Calculated properties

hybrid DFT (HSE06) predicts that an Al_P center in Ag3PSe4 (Pmn21) (1 out of 4) has a calculated widest gap near the Fermi level of 1.384 eV and a calculated gap between filled and empty levels of 0.000 eV.
HISS predicts that a two-dimensional crystal of ZnBi2F12 has a calculated widest gap near the Fermi level of 5.847 eV and a calculated gap between filled and empty levels of 5.847 eV.
hybrid DFT (HSE06) gives In3Ga2PAs4 (Cm) a calculated widest gap near the Fermi level of 0.818 eV and a calculated gap between filled and empty levels of 0.818 eV.
Experimentally, CaF2 (Fm-3m) has a band gap of 12.1 eV. r2SCAN0 gives CaF2 (Fm-3m) a calculated widest gap near the Fermi level of 10.65 eV and a calculated gap between filled and empty levels of 10.65 eV.
hybrid DFT (HSE06) gives K2LiSb (Cmcm) a calculated widest gap near the Fermi level of 1.369 eV and a calculated gap between filled and empty levels of 1.369 eV.
GW (G0W0 from r2SCAN) gives CsKZnSn (Ama2) a calculated widest gap near the Fermi level of 1.121 eV and a calculated gap between filled and empty levels of 1.121 eV.
DFT (LDA) gives a Si_i[0] center in Zn2Si3O8 (C2/m) (supercell of 39 atoms) a calculated widest gap near the Fermi level of 1.802 eV and a calculated gap between filled and empty levels of 1.802 eV.
LAK gives Sr3SbBr3 (Pm-3m) a calculated widest gap near the Fermi level of 1.901 eV and a calculated gap between filled and empty levels of 1.901 eV.
DFT (r2SCAN) gives a V_Al[0] center (site 2 of 5) in Ga3Al5PAs7 (Pm) (supercell of 32 atoms) a calculated widest gap near the Fermi level of 1.632 eV and a calculated gap between filled and empty levels of 0.000 eV.
mTASK predicts that B5PAs3Sb (R3m) has a calculated widest gap near the Fermi level of 0.796 eV and a calculated gap between filled and empty levels of 0.796 eV.
Experiment gives undoped GeBi2Te4 (R-3m) a band gap of 0.2 eV (0 K). hybrid DFT (HSE06) predicts that Pt substituting for Ge in GeBi2Te4 (R-3m) (1 in 4) has a calculated widest gap near the Fermi level of 0.359 eV, a calculated gap between filled and empty levels of 0.359 eV, a net spin moment of the cell of 1.994 μB and a largest spin moment on one atom of 0.663 μB.
PBEsol+D3 gives LuO2 (C2/m) a calculated widest gap near the Fermi level of 3.771 eV and a calculated gap between filled and empty levels of 3.771 eV.
hybrid DFT (HSE06) predicts that a Sr_Lu center (site 2 of 3) in La2YLu3O9 (P3m1) (1 out of 9) has a calculated widest gap near the Fermi level of 5.056 eV, a calculated gap between filled and empty levels of 0.000 eV, a net spin moment of the cell of 1 μB and a largest spin moment on one atom of 0.192 μB.
As measured, undoped La2Sn2O7 (cubic, Fd-3m) has an optical gap of 3.93 eV (hydrothermal powder, 13 nm crystallites, from absorption edge, UV-vis diffuse reflectance). hybrid DFT (HSE06) predicts that an As_O center (next to 4 La) in La2Sn2O7 (Fd-3m) (1 out of 28) has a calculated widest gap near the Fermi level of 1.981 eV, a calculated gap between filled and empty levels of 0.000 eV, a net spin moment of the cell of 1 μB and a largest spin moment on one atom of 0.470 μB.
HSE06+D3(BJ) gives Ga8TeSe5S2 (P1) a calculated widest gap near the Fermi level of 1.789 eV and a calculated gap between filled and empty levels of 1.789 eV.
In the lab, KTaO3 (Pm-3m) shows a band gap of 3.6 eV (powder, diffuse reflectance absorption spectroscopy). HSEsol predicts that perovskite KTaO3 has a calculated widest gap near the Fermi level of 3.499 eV and a calculated gap between filled and empty levels of 3.499 eV.
DSH gives a Rb_Sr center (6-fold site) in Sr2MoO5 (C2/m) (1 out of 8) (remark: doubtful) a calculated widest gap near the Fermi level of 4.639 eV.
hybrid DFT (HSE06) predicts that a S_O center (2-fold site) in CaIn2As2O7 (R32) (x_S = 3.57%) has a calculated widest gap near the Fermi level of 3.526 eV and a calculated gap between filled and empty levels of 3.526 eV.
r2SCANh predicts that gamma-Y2Si2O7 (P21/c) has a calculated widest gap near the Fermi level of 6.512 eV and a calculated gap between filled and empty levels of 6.512 eV.
HISS gives Te substituting for S (site 2 of 2) in Zn3SSe2 (P3m1) (1 in 8) a calculated widest gap near the Fermi level of 2.959 eV and a calculated gap between filled and empty levels of 2.959 eV.
DFT (r2SCAN) gives a Ti_Sc center (site 1 of 3) in ordered Sc0.75Al0.25N (Pmmn) (x_Ti = 16.7%) a calculated widest gap near the Fermi level of 0.403 eV and a calculated gap between filled and empty levels of 0.000 eV.
hybrid DFT (HSE06) predicts that a Bi_Si center in LiGaSi2O6 clinopyroxene (C2/c) (1 out of 8) has a calculated widest gap near the Fermi level of 2.948 eV, a calculated gap between filled and empty levels of 1.535 eV, a net spin moment of the cell of 1 μB and a largest spin moment on one atom of 0.266 μB.
As measured, TiO2 (Pbcn) has an optical gap of 3.18 eV (nanostructure, roughly, taken as an indirect gap, at an unstated temperature, by EELS and diffuse reflectance, on a nanocrystalline powder). HSE12 gives a Co_Ti center in alpha-PbO2-type TiO2 (x_Co = 6.25%) (remark: doubtful) a calculated widest gap near the Fermi level of 2.129 eV.
hybrid DFT (HSE06) predicts that a Li_Ni center in Cs2Ni3S4 (P63/mmc) (1 out of 12) has a calculated widest gap near the Fermi level of 1.802 eV and a calculated gap between filled and empty levels of 0.000 eV.